DFT results

## fcc Cu, +2% uniaxial strain along [110]
MS-PBEl results
V/N: 11 Å³/atom
expt.: unstrained Cu (Fm-3m): volume 11.49 Å³/atom (180 K, diffraction)

## MgAg2SnTe4 [I-4]
WC results
V/N: 33 Å³/atom

## Y2SnS [R-3m]
WC results
V/N: 24 Å³/atom

## Sr2MgN6C6O6 [R-3]
DFT-HSE06 results
lowest q = 0 optical phonon frequency ν_opt (minus sign if imaginary): 100.5 cm^-1

## Ti2W [P-3m1]
PET-OMAD-S (machine-learned potential) results
formation energy per atom: 0.0 eV atom⁻¹

## SrCuSi [I41md]
DFT-PBEsol results
formation energy per atom: -0.3 eV atom⁻¹

## CsZnSbBrCl5 [P1]
DFT-r2SCAN results
remark: doubtful: the cell and its end members may not have kept one structure
mixing energy relative to CsZnSbCl6 and CsZnSbBr6 in the P312 structure: -1.881 meV atom⁻¹

## Ca2Pd2Cu [Immm]
DFT-PBEsol results
longitudinal sound speed in the polycrystalline material: 4.421 km s⁻¹
S-wave velocity of the polycrystalline material: 2.256 km s⁻¹
elastic Debye temperature θ_D: 277.1 K

## Cd4SbAsCl2 [I-4]
DFT-PBEsol results
remark: without LO-TO splitting
ω_max(Γ): 231 cm^-1

## ordered HgS0.2Se0.2Te0.6 [R3m], +1% uniaxial strain along [0001]
DFT-HSE06 results
calculated E_gap: 0.0 eV

## MoMn2Al [Fm-3m]
AM05 results
lowest q = 0 optical phonon frequency ν_opt (minus sign if imaginary): 199.0 cm^-1

## ordered Al1.5Ga2.5CO4 [P1]
DFT (LDA) results
formation energy per atom: -1.9 eV atom⁻¹

## InAl3AsSb3 [R3m]
rMS-RPBEl results
remark: doubtful: it includes the strain energy of another functional's geometry
formation energy per atom: -0.2 eV atom⁻¹

## Zr3In2Ga [P4/mmm]
PET-OMat-S (machine-learned potential) results
C44: 72.71 GPa
Poisson's ratio ν_H in the Hill approximation: 0.295
longitudinal sound speed in the polycrystalline material: 4.519 km s⁻¹
S-wave velocity of the polycrystalline material: 2.437 km s⁻¹
elastic Debye temperature θ_D: 293.2 K

## VIr [C2/m]
DFT-HSE06 results
V/N: 13 Å³/atom
expt.: VIr (P4/mmm): volume 13.79 Å³/atom (diffraction)

## Sr2Bi2O7 [Imma]
M06-SX results
calculated E_gap: 2.3 eV

## In2Al2AsBi3 [P-4m2]
DFT-PBEsol results
C44: 23.14 GPa
Poisson's ratio ν_H in the Hill approximation: 0.320
longitudinal sound speed in the polycrystalline material: 3.262 km s⁻¹
S-wave velocity of the polycrystalline material: 1.677 km s⁻¹
elastic Debye temperature θ_D: 175.8 K

## Ti2CoIr3 [R-3m]
DFT-r2SCAN results
formation energy per atom: -0.4 eV atom⁻¹

## Ag2La2ON3 [Pm]
DFT-HSE06 results
calculated E_gap: 0.0 eV

## BaAgSi2P3 [P21/m]
DFT-PBEsol results
lowest q = 0 optical phonon frequency ν_opt (minus sign if imaginary): 42.81 cm^-1
ε_∞ (isotropic average): 11.24
static refractive index n(0) averaged over directions: 3.353

## ordered In0.75Al0.25As0.25Sb0.75 [P3m1], on the lattice of Ga3AlAsSb3
DFT-r2SCAN results
remark: without LO-TO splitting
ω_max(Γ): 369 cm^-1

## HfAs2O6F2 [P-3m1]
SevenNet-l3i5+D3(BJ) (machine-learned potential) results
formation energy per atom: -2.1 eV atom⁻¹

## PdNi2Al [P4/mmm], -1% uniaxial strain along [001]
DFT-HSE06 results
V/N: 13 Å³/atom

## TiS3 [Cmcm], -1.5% biaxial strain in the (010) plane
rVV10 results
remark: without LO-TO splitting
ω_max(Γ): 529 cm^-1
expt.: unstrained TiS3 (P21/m): highest zone-centre phonon 559 cm⁻¹ (298 K, Ag mode, Raman)